Computed values

PW91 gives Li2AgAuPd2O4 (space group Pmm2) a computed band gap of 0.3 eV. PBE+D3(BJ) predicts that tetragonal RbCd2AsTe (space group I-4m2) (with the lattice vectors of RbCd2AsSe) has a computed band gap of 0.0 eV. r2SCAN meta-GGA gives InGa3Al2P2As4 (space group P1) (+2% uniaxial strain along [100]) a computed band gap of 1.5 eV. In the lab, unstrained ZnGeN2 (orthorhombic, Pna21) shows a band gap of 3.3 eV. HSE06@PBE predicts that orthorhombic zinc germanium nitride (ε_biax = -1.5% in the (001) plane) has a computed band gap of 3.3 eV. PBEsol+SOC gives trigonal CaV2As2 (space group P-3m1) a computed band gap of 0.0 eV. DFT-LDA predicts that trigonal ordered MoS1.5Te0.5 (space group P3m1) (+1.5% uniaxial strain parallel to [0001]) has a computed band gap of 0.3 eV. In the lab, AlN (P63mc) shows a band gap of 6.2 eV (2H, direct). r²SCAN+D3(BJ)-ATM predicts that wurtzite AlN (space group P63mc) has a computed band gap of 4.9 eV. DFT (PBE) predicts that orthorhombic W2PtNi (space group Pmmm) (+1.5% biaxial strain parallel to (001), zero out-of-plane strain) has a computed band gap of 0.0 eV. HSE06@PBE predicts that a two-dimensional (2D) nanosheet of ordered MoSe0.5S1.5 (biaxial strain ε_∥ = +1.6%) has a computed band gap of 1.8 eV. As measured, HfO2 (phase not stated) has a band gap of 6.0 eV (gate oxide). HSE06@PBE predicts that HfO2 (space group P42/nmc) (-0.5% uniaxial strain along [001]) has a computed band gap of 6.5 eV. In the lab, GeS (Pnma) shows a band gap of 1.69 eV (orthorhombic layered, 80 K, optical absorption). HSE06@PBE predicts that α-germanium monosulfide has a computed band gap of 1.6 eV. When CuAl0.5Ga0.5Se2 (alloy) is measured, the band gap is 2.21 eV (single crystal, 10 K, from A exciton series, wavelength-modulated reflectivity). PBEsol+D3 predicts that tetragonal Cu2GaAlSe4 (space group I-4) has a computed band gap of 0.7 eV. HSEsol gives tetragonal YSc2InN4 (space group I-4m2) (ε_biax = +0.75% in the (001) plane) a computed band gap of 1.8 eV. DFT (PBEsol) predicts that orthorhombic TiTaNbRu3 (space group Amm2) (ε_biax = -3.6% in the (010) plane) has a computed band gap of 0.0 eV. B3LYP predicts that monoclinic ordered HfSe1.75Te0.25 (space group Pm) (ε_biax = +3% in the (001) plane) has a computed band gap of 1.2 eV. r2SCAN meta-GGA predicts that tetragonal chromium nitride (CrN) (space group I4/mmm) (ε_biax = -3% in the (001) plane) has a computed band gap of 0.0 eV. DFT-LDA gives tetragonal Bi2Te (space group P4/nmm) (P = 2 GPa) a computed band gap of 0.0 eV. r²SCAN+rVV10 predicts that α-manganese sulfide (P = 12 GPa) (remark: not the ground state) has a computed band gap of 0.0 eV. In the lab, unstrained HfS2 (P-3m1) shows a band gap of 2.0 eV (indirect). GW (G₀W₀@PBE) predicts that CdI2-type hafnium disulfide (ε_biax = -1.5% in the (0001) plane) has a computed band gap of 1.7 eV. PW91 predicts that monoclinic TaVO5 (space group P21/m) (+2% biaxial strain parallel to (100), zero out-of-plane strain) has a computed band gap of 1.4 eV. Experiment gives unstrained GaSb (sphalerite, F-43m) a band gap of 0.72 eV (at Γ). DFT (PBE) predicts that gallium antimonide (GaSb) (+2% uniaxial strain parallel to [001]) has a computed band gap of 0.0 eV. HSE06@PBE gives tetragonal CsY2CAs (space group P4mm) a computed band gap of 1.1 eV. revPBE predicts that hexagonal BeAl (space group P-6m2) has a computed band gap of 0.0 eV. r2SCAN meta-GGA predicts that monoclinic Ti2V2Si3Ge (space group Pm) (+2.4% axial strain along [100] at fixed cross-section) has a computed band gap of 0.0 eV.